[r2SCAN meta-GGA] GeMoO5 [P4/n, tetragonal]: net magnetic moment = 0.00 μB/atom
[RPBE] intermetallic FeCo2Ni2 (115) surface [P-4m2, tetragonal]: adsorption energy of O by RPBE = -0.14 eV
[r2SCAN meta-GGA] AcGe2 (actinium germanide) [I41/amd, tetragonal]: bulk modulus = 66 GPa
[HSE06 hybrid DFT] TiWCS2 [P3m1, trigonal]: computed least direct gap = 1.03 eV
[r2SCAN meta-GGA] intermetallic Li4CaMg4 [I4/mmm, tetragonal]: net magnetic moment = 0.00 μB/atom
[r2SCAN meta-GGA] Fe2Pd5Pt2 [C2/m], (13-1) surface: work function = 5.05 eV
[HSE06 hybrid DFT] TlAt [Fm-3m]: net magnetic moment = 0.00 μB/atom
[r2SCAN meta-GGA] Lu7AgGe4O20 [C2/c, monoclinic]: density = 7.56 g/cm³, energy above competing phases = 56 meV/atom, cohesive energy = 6.11 eV/atom
[r²SCAN+rVV10] RbLaSi2Te2O12 [P312]: shear modulus = 46 GPa, Young's modulus = 118 GPa
[HSE06, as a correction to r²SCAN+rVV10] HgCd(OH)2F2 [P21], (100) surface (remark: about 1.2 eV less on a face of like energy): ionisation energy by HSE06 = 7.72 eV, electron affinity by HSE06 at the most stable face = 5.03 eV
[derived from the study of a defect (r²SCAN, against HSE06's band edges), and from the study of self-trapping (r²SCAN, with the carrier's self-interaction removed)] Cs3TaO4 [Pnma]: cost of replacing a hole by a proton = -1.68 eV
[r2SCAN meta-GGA] TiFe5Si2 (titanium iron silicide) [R-3m, rhombohedral]: density = 7.25 g/cm³, cohesive energy = 4.98 eV/atom, states at Fermi level = 0.223 per eV per atom
[HSE06 hybrid DFT] BiMg2VO6 [Cmcm]: computed band gap = 4.69 eV
[r²SCAN, with faces that a learned potential relaxed and DFT didn't] intermetallic KIr8Ga6Bi2 [P4/mmm, tetragonal]: formation energy of a 5 nm particle, from slabs that a learned potential relaxed and DFT didn't = -0.210 eV per atom
[r2SCAN meta-GGA] Sc2Ta2Ni2Pt3 [I4/mmm], neutral Ni vacancy, Ni-rich: formation energy = 1.75 eV
[r²SCAN+rVV10] Nb2CSe2 [P63mc, hexagonal]: formation energy = -0.93 eV/atom
[HSE06 hybrid DFT] Al16P8I13Br11 [P1, triclinic]: computed band gap = 3.33 eV
[r2SCAN meta-GGA] Li10Lu10O19 [Imm2]: shear modulus = 62 GPa, Young's modulus = 157 GPa
[r2SCAN meta-GGA] monoclinic gallium sesquioxide (100) surface: adsorption energy of H2O on a metal or metalloid ion = -0.65 eV, adsorption energy of NH3 on a metal or metalloid ion = -0.82 eV, adsorption energy of H2O on a metal or metalloid ion less that of NH3 = 0.17 eV
[r2SCAN meta-GGA] NdRuSiF [P4/nmm, tetragonal]: density = 7.10 g/cm³, energy above competing phases = 71 meV/atom, states at Fermi level = 0.35 per eV per atom
[r2SCAN meta-GGA] NbPt3 [Pmmn]: shear modulus = 90 GPa, Young's modulus = 244 GPa
[HSEsol] GdGa18B5N24 [P1, triclinic]: volume = 10.3 Å³/atom
[r2SCAN meta-GGA] orthorhombic arsenic anhydride: volume = 12.2 Å³/atom; vs measured: volume = 12.07 Å³/atom (diffraction)
[r2SCAN meta-GGA] ScHf2N (scandium hafnium nitride) [P3m1, trigonal], (10-12) slab: surface energy = 1.88 J/m2
[r²SCAN+rVV10] Hf3TeSe [P4/mmm, tetragonal]: volume = 22.8 Å³/atom
[rev-vdW-DF2] Tl2CaSe2 (thallium calcium selenide) [R-3m, rhombohedral]: formation energy = -1.04 eV/atom
[r2SCAN meta-GGA] ScHf2Ti6N9 (scandium hafnium titanium nitride) [R-3, rhombohedral]: shear modulus = 189 GPa, Young's modulus = 460 GPa
[r2SCAN meta-GGA] Ti3Os5Ge2 (titanium osmium germanide) [R-3m, rhombohedral], (11-26) slab: surface energy = 2.86 J/m2
[r2SCAN meta-GGA] Sm3Sc2Pt3 [P63/mcm]: volume = 22.8 Å³/atom
[r2SCAN meta-GGA] ScTi4N4 (scandium titanium nitride) [C2/m, monoclinic]: shear modulus = 146 GPa, Young's modulus = 360 GPa
[r²SCAN+rVV10] Ta7S12 (tantalum sulfide) [C2/m, monoclinic]: barrier to sliding = 2.21 meV/Å², barrier to sliding, at the harder gap if there are two = 2.21 meV/Å²
[r²SCAN+U] NiSc2TiO6 (nickel scandium titanium oxide) [R3, rhombohedral]: computed band gap = 3.43 eV